First-principles data

Calculations on GeS (P4/nmm) with r²SCAN+rVV10 yield a cell volume per atom of 21 Å3/atom. When GeS (Pnma) is measured, the volume is 20.48 Å³/atom (diffraction).
With r²SCAN+D3(BJ), we obtain for CaIn2O4 (I4/mmm) a cell volume per atom of 13 Å3/atom.
Calculations on chalcopyrite CuBSe2 (biaxial ε_∥ = -3%, (001) plane) with vdW-DF-cx yield a cell volume per atom of 16 Å3/atom.
With DFT-r2SCAN, we obtain for CaYCo2Ga (Imm2) a cell volume per atom of 18 Å3/atom.
Calculations on HgMn3S2Te2 (R3m) with DFT-PBEsol yield a cell volume per atom of 26 Å3/atom.
With MS-PBEl, we obtain for Fe2AlB2 (Cmmm) (+3.6% uniaxial strain parallel to [100]) a cell volume per atom of 9 Å3/atom. When unstrained Fe2AlB2 (Cmmm) is measured, the volume is 9.28 Å³/atom (diffraction).
Calculations on ordered Ba0.5Sr0.5Cd (R3m) with DFT-PBEsol yield a cell volume per atom of 40 Å3/atom.
Calculations on Mg2CuGaSe4 (I-4) (at 2 gigapascals) with MS-B86bl yield a cell volume per atom of 24 Å3/atom.
With rev-vdW-DF2, we obtain for Hg4SnS3Te2 (R3m) a cell volume per atom of 25 Å3/atom.
With PET-OMat-S (machine-learned potential), we obtain for PdTe5 (C2/m) (-2% biaxial strain in the (001) plane) a cell volume per atom of 29 Å3/atom.
With r²SCAN+rVV10, we obtain for Ge2C3 (Imm2) a cell volume per atom of 11 Å3/atom.
Calculations on Lu2NO (Imma) with DFT-r2SCAN yield a cell volume per atom of 13 Å3/atom.
With DFT-r2SCAN, we obtain for AgBC4N4 (P-43m) (at 3 GPa) a cell volume per atom of 18 Å3/atom.
With DFT-r2SCAN, we obtain for ordered Cs0.5Li0.5Hg2Bi (P3m1) a cell volume per atom of 33 Å3/atom.
With SevenNet-0 (machine-learned potential), we obtain for VMo3 (Fm-3m) (at 2.5 gigapascals) a cell volume per atom of 15 Å3/atom.
Calculations on Xe (Im-3m) (at 3 gigapascals) with HSE06+D3 yield a cell volume per atom of 46 Å3/atom.
With r²SCAN+D3(BJ), we obtain for CS2 (R-3c) (at 1 gigapascals) a cell volume per atom of 23 Å3/atom.
With MACE-MPA-0 (machine-learned potential), we obtain for Na2YAsO4 (P2/m) a cell volume per atom of 14 Å3/atom.
Calculations on Sc2InSe (P63/mmc) with PET-OMat-S (machine-learned potential) yield a cell volume per atom of 23 Å3/atom.
Calculations on CuCNO (P63mc) with DFT (LDA) yield a cell volume per atom of 11 Å3/atom.
With r²SCAN+rVV10, we obtain for CoPd5 (P-6m2) (biaxial ε_∥ = -0.8%, (0001) plane) a cell volume per atom of 14 Å3/atom.
Calculations on stannite-type Cu2HgSnTe4 with PET-MAD-S 1.6+D3(BJ) (machine-learned potential) yield a cell volume per atom of 30 Å3/atom.
Calculations on NiRu7 (P-6m2) (biaxial ε_∥ = -1.5%, (10-10) plane) with PET-OMAD-S (machine-learned potential) yield a cell volume per atom of 13 Å3/atom.
With PET-MAD-S 1.6 (machine-learned potential), we obtain for γ-TeO2 (+2% uniaxial strain parallel to [001]) a cell volume per atom of 16 Å3/atom. In the lab, unstrained TeO2 (P212121) shows a volume of 15.23 Å³/atom (diffraction).
Calculations on Ge3Si4C5 (P3m1) with PET-OMat-S (machine-learned potential) yield a cell volume per atom of 13 Å3/atom.
With r²SCAN+SOC, we obtain for BaAg2Ga3 (P6/mmm) a cell volume per atom of 21 Å3/atom.
With PET-OMat-S (machine-learned potential), we obtain for Mg2PbHg4Se7 (R3m) a cell volume per atom of 31 Å3/atom.
Calculations on Ti2TaAl3 (Cmmm) (-2.4% uniaxial strain along [100]) with PET-MAD-S 1.6 (machine-learned potential) yield a cell volume per atom of 16 Å3/atom.
Calculations on ScGaInBN4 (Pm) with DFT-HSE06 yield a cell volume per atom of 11 Å3/atom.
With DFT-r2SCAN, we obtain for CuVO3 (Im-3) a cell volume per atom of 9 Å3/atom.
Calculations on Ca3ZnO (Pm-3m) (+2% biaxial strain in the (110) plane) with HISS yield a cell volume per atom of 23 Å3/atom.
With DFT-PBEsol, we obtain for CsRbMgI4 (I4mm) a cell volume per atom of 44 Å3/atom.